Q: What does r²SCAN give for a V3Ga2O8(0001) slab (space group P63mc, #186) (remark: may be polar)?
A: The surface energy is 1.15 J/m².

Experiment gives CuInSe2 (I-42d) a volume of 24.24 Å³/atom (diffraction).
Q: What does r²SCAN give for chalcopyrite copper indium selenide (space group I-42d, #122)?
A: The volume is 24.6 Å³ per atom.